crystal & symmetry & case & method & remark & volume [Å³ per atom] & experiment \\
\hline
Nb1 Pt1 & P4/nmm, tetragonal & - & MS-PBEl & - & 16 & - \\
Al2 Co1 Cu1 Ni1 & P3m1, trigonal & - & OFR2 & - & 13 & - \\
NiGa2S4 & C2/m & - & rVV10 & - & 20 & - \\
orthorhombic silicon disulfide & Ibam, orthorhombic & +1.5% [100] uniaxial strain & r2SCAN+D3(BJ) & - & 24 & unstrained SiS2 (Ibam): volume 24.96 Å³/atom (diffraction) \\
Cd1 Ni4 Sc1 & F$\bar{4}$3m, cubic & - & r²SCAN & - & 13 & - \\
D022 MoNi$_3$ & - & - & PBEsol & - & 11 & MoNi3 (Pmmn): volume 11.90 Å³/atom (diffraction) \\
beta-tin nitride & - & - & PET-MAD-S 1.6 (machine-learned potential) & - & 17 & - \\
Pt1 Si1 Sn2 Sr1 & I4mm, tetragonal & - & HSE06 & - & 23 & - \\
orthorhombic magnesium germanium nitride & - & - & PBEsol & - & 12 & - \\
Al1 Cs1 Ga1 Rb1 S4 & C2, monoclinic & - & vdW-DF2 & - & 32 & - \\
As1 Ge1 Nb1 & I4mm, tetragonal & - & PBEsol & - & 16 & - \\
rock-salt ZrN & Fm-3m & - & LDA & - & 12 & volume 11.99 Å³/atom (diffraction) \\
Ag1 In1 Mn2 Te4 & I$\bar{4}$2m, tetragonal & +0.75% (001) biaxial strain & HSE06 & - & 33 & - \\
aluminum monotelluride & R3m, rhombohedral & under an applied pressure of 2 GPa & r2SCAN+D3(BJ) & - & 29 & - \\
O5 P1 Ta1 & P4/nmm, tetragonal & - & vdW-DF3-opt2 & - & 12 & O5 P1 Ta1 (P21/c): volume 14.08 Å³/atom (diffraction) \\
N1 S3 Y4 & I4/mmm, tetragonal & - & PBEsol & - & 19 & - \\
ordered Hg$_{0.25}$Zn$_{0.75}$S & Cm, monoclinic & - & PBEsol+D3(BJ) & - & 20 & - \\
ordered Si$_{0.5}$Ge$_{0.125}$Sn$_{0.375}$ & Pmm2, orthorhombic & under an applied pressure of 2 GPa & HISS & - & 24 & - \\
La5 Li1 S8 & I$\bar{4}$, tetragonal & - & r²SCAN & - & 24 & - \\
Al1 Rh2 Si2 & P$\bar{3}$m1, trigonal & - & optB86b-vdW & - & 15 & - \\
Al4 As4 In1 P1 & Imm2, orthorhombic & - & PBE0+SOC & - & 23 & - \\
CaMg2Te3 & Immm & - & PET-OMAD-S (machine-learned potential) & - & 28 & - \\
Br3 H3 S3 Ti1 Zr2 & Cm, monoclinic & - & r2SCAN+D3(BJ) & - & 17 & - \\
FrCuO2 & Cmcm & - & r²SCAN & - & 23 & - \\
ordered Ti$_{0.75}$Hf$_{0.25}$ & Amm2, orthorhombic & - & PBEsol & doubtful: it relaxed to a cell whose proportions differ from the given one's by over 8% & 18 & - \\
Pt7 Ru1 & Fm$\bar{3}$m, cubic & - & r²SCAN & - & 15 & - \\
P1 Sb1 Zn1 & P1, triclinic & - & SG4 & - & 22 & - \\
ordered PdIn$_{0.5}$Al$_{0.5}$ & P6$_3$/mmc, hexagonal & - & MACE-MPA-0 (machine-learned potential) & - & 17 & - \\
Au1 Ni1 Sn1 & I4/mmm, tetragonal & -0.75% [100] uniaxial strain & PBEsol & - & 17 & - \\
Ge2 Hf1 V2 Zr1 & I4mm, tetragonal & - & HSE06 & - & 17 & - \\
Fr2CuAgSO3 & Cm & - & HSE06 & - & 28 & - \\
B1 C1 La4 Pd2 Zn2 & I4/mmm, tetragonal & +2.4% [100] uniaxial strain & r2SCAN+SOC & - & 23 & - \\